Simulation summary

rocksalt AgCl (001) surface, 14.0 Å thick layer | HSE06@PBE | calculated minimum vertical band gap 3.830 eV; vs expt.: bulk AgCl (Fm-3m): smallest direct gap = 5.1 eV (roughly, at an unstated temperature, from the absorption edge)
BiSbTe3 in Cm, 2D form, number of layers: 1 | PBE+D3(BJ) | calculated minimum vertical band gap 1.012 eV
TaAlO4 (110) surface in I41md, 9.2 Å thick layer | LDA | calculated minimum vertical band gap 2.901 eV
CdS, film with its surfaces parallel to the (110) planes, ≈10 Å thick, S → Te substitution at the outermost S sites | HSE06@PBE | calculated minimum vertical band gap 1.632 eV
Al2Ga2As3Sb in R3m | HSE06 | calculated minimum vertical band gap 0.423 eV
MoWSTe3 in Pmc21 | vdW-DF-C09 | calculated minimum vertical band gap 0.860 eV
CdPb4Te5 (110) surface in I4/m, 7.1 Å thick layer | PBEsol | calculated minimum vertical band gap 0.921 eV
BiTeCl in P63mc, 2D form, thickness of 2 layers | HSEsol | calculated minimum vertical band gap 1.675 eV; vs expt.: BiTeCl (P63mc): band gap = 0.77 eV (an absorption edge that doping may raise slightly, at 5 K, by infrared transmission, on thin flakes)
AlInCdO4 (11-20) surface in R3m, 8.4 Å thick layer | PBE | calculated minimum vertical band gap 1.150 eV
Pt3S2Se4 in Cm, (010) surface, 3.7 Å film | PBE | calculated minimum vertical band gap 0.398 eV
SnKCsCl6 (110) surface in F-43m, 3.7 Å thick layer | WC | calculated minimum vertical band gap 2.909 eV
rhombohedral Al4C3 | HSE06+D3(BJ) | calculated minimum vertical band gap 2.936 eV
hieratite (K2SiF6) | PBE0@PBE | calculated minimum vertical band gap 10.59 eV; vs expt.: optical gap = 9.6 eV (powder, 7.3 K, exciton peak in synchrotron VUV luminescence excitation spectrum)
In4TeSeS2 in Cm, 2D form, thickness of 3 layers | LDA | calculated minimum vertical band gap 0.729 eV
GaN in R-3m | LDA | calculated minimum vertical band gap 1.200 eV; vs expt.: GaN (P63mc): band gap = 3.39 eV (300 K)
YLaS3 in P3m1 | HSE06@PBE | calculated minimum vertical band gap 3.151 eV; vs expt.: YLaS3 (P21/m): band gap = 2.0 eV (at an unstated temperature)
GaInSe2 in R3m, 2D form, thickness of 3 layers | LDA | calculated minimum vertical band gap 0.715 eV
CdTe, (10-10) film, about 12 Å thick | LDA | calculated minimum vertical band gap 1.164 eV
NbTaSc2O8 in Cmmm | PBE | calculated minimum vertical band gap 2.306 eV
beta-Ga2O3 (100) surface, 6.1 Å thick layer | PBE | calculated minimum vertical band gap 2.088 eV; vs expt.: bulk Ga2O3 (β, C2/m): smallest direct gap = 4.9 eV (ARPES)
alpha-CdSO4 (100) surface, 9.9 Å thick layer | HSE06@PBE | calculated minimum vertical band gap 4.926 eV
yellow TlI, 2D form, thickness of 4 layers | rev-vdW-DF2 | calculated minimum vertical band gap 2.123 eV; vs expt.: bulk TlI (Cmcm): band gap = 2.8 eV
Cs2PdI6 in I4/mmm, (100) surface, 9.2 Å film | PBE | calculated minimum vertical band gap 0.907 eV
β-Ge3N4 in P63/m | revTPSS | calculated minimum vertical band gap 1.774 eV